First-principles data

According to r2SCAN+rVV10, LuSbI$_6$ (C2, No. 5) has a volume per atom of 41.3 Å³/atom. At the r²SCAN level, Y3Pt2Si4 (C2/m) shows a volume per atom of 19.7 Å³/atom. According to r²SCAN, ScAl$_3$ (P6$_3$/mmc, No. 194) has a volume per atom of 17.2 Å³/atom. At the r2SCAN+U level, SrPuRuO$_6$ (P$\bar{3}$1c, No. 163) shows a volume per atom of 15.1 Å³/atom. According to r2SCAN+rVV10, Ba$_4$As$_2$Cl (R$\bar{3}$m, No. 166) has a volume per atom of 43.1 Å³/atom. At the r²SCAN level, Rh$_2$TaGe (Cmcm, No. 63) shows a volume per atom of 15.2 Å³/atom. According to r²SCAN, La2S6O21 (P-1) has a volume per atom of 14.2 Å³/atom. According to r2SCAN+U, NaCe2TaO6 (P21/c) has a volume per atom of 13.7 Å³/atom. According to r²SCAN, La$_4$AlGe (F$\bar{4}$3m, No. 216) has a volume per atom of 31.6 Å³/atom. At the r²SCAN level, CaAg$_2$GeSi (I4mm, No. 107) shows a volume per atom of 19.7 Å³/atom. According to r2SCAN+U+rVV10, belloite (Cu(OH)Cl) has a volume per atom of 12.6 Å³/atom. When it is measured, the volume is 12.85 Å³/atom (diffraction). At the r²SCAN level, YbB$_{12}$ (Fm$\bar{3}$m, No. 225) shows a volume per atom of 8.0 Å³/atom. When it is measured, the volume is 7.99 Å³/atom (200 K, diffraction).